We ran DFT-r2SCAN on Fe7Al6 intermetallic in P-1 and found that its volume is 12.2 Å³ per atom.
We ran DFT-r2SCAN on LiAg3 intermetallic in I4/mmm and found that its volume is 16.6 Å³ per atom.
We ran DFT-r2SCAN on BaGa2O4 in P63 and found that its volume is 15.7 Å³ per atom.
When TiMgO3 (R-3) is measured, the volume is 10.25 Å³/atom (diffraction). When LiNbO3-type TiMgO3 in R3c is calculated with DFT-r2SCAN, the volume is 10.2 Å³ per atom.
When TiCoBi intermetallic in F-43m is calculated with DFT-r2SCAN, the volume is 17.9 Å³ per atom.
When Sn2AgTeSe2 in I4/mmm is calculated with DFT-r2SCAN, the volume is 26.4 Å³ per atom.
We ran r2SCAN+rVV10 on Zr4Al5C7 (zirconium aluminum carbide) in P63/mmc and found that its volume is 12.0 Å³ per atom.
We ran r2SCAN+rVV10 on CsBaP (cesium barium phosphide) in Pnma and found that its volume is 37.9 Å³ per atom.
When KBa11Ru3OsH24O3F in Pm is calculated with DFT-r2SCAN, the volume is 14.6 Å³ per atom.
We ran DFT-r2SCAN on Re2Os4Ir intermetallic in P63/mmc and found that its volume is 14.2 Å³ per atom.
When MoO3 (Pnma) is measured, the volume is 12.68 Å³/atom (293 K, diffraction). When MoO3 in P21 is calculated with DFT-r2SCAN, the volume is 13.4 Å³ per atom.
When YPS in Pnma is calculated with DFT-HSE06, the volume is 19.8 Å³ per atom.
We ran DFT-r2SCAN on Al3Hf4SiC7 in P3m1 and found that its volume is 11.8 Å³ per atom.
When Zr2SiSe in P63/mmc is calculated with DFT-r2SCAN, the volume is 20.6 Å³ per atom.
When Ba3SnS in Pnma is calculated with HSEsol, the volume is 40.5 Å³ per atom.
When Sb8Se9S3 in P-1 is calculated with r2SCAN+rVV10, the volume is 27.2 Å³ per atom.
We ran r2SCAN+rVV10 on Cu2BaSiTe4 in I-42m and found that its volume is 29.3 Å³ per atom.
When CaHfO2 (calcium hafnium oxide) in R3m is calculated with HSEsol, the volume is 12.1 Å³ per atom.
When La4Se3S in Pm-3m is calculated with r2SCAN+rVV10, the volume is 27.4 Å³ per atom.
When DyZnGa intermetallic in Pnma is calculated with DFT-r2SCAN, the volume is 19.7 Å³ per atom.
We ran r2SCAN+rVV10 on CuAgAsP3 in P21/c and found that its volume is 17.8 Å³ per atom.
When WAl2CN2 in P3m1 is calculated with DFT-PBEsol, the volume is 10.5 Å³ per atom.
We ran DFT-r2SCAN on W6OsPt intermetallic in Pm-3 and found that its volume is 15.6 Å³ per atom.
We ran r2SCAN+rVV10 on MgPo in P63/mmc and found that its volume is 28.4 Å³ per atom.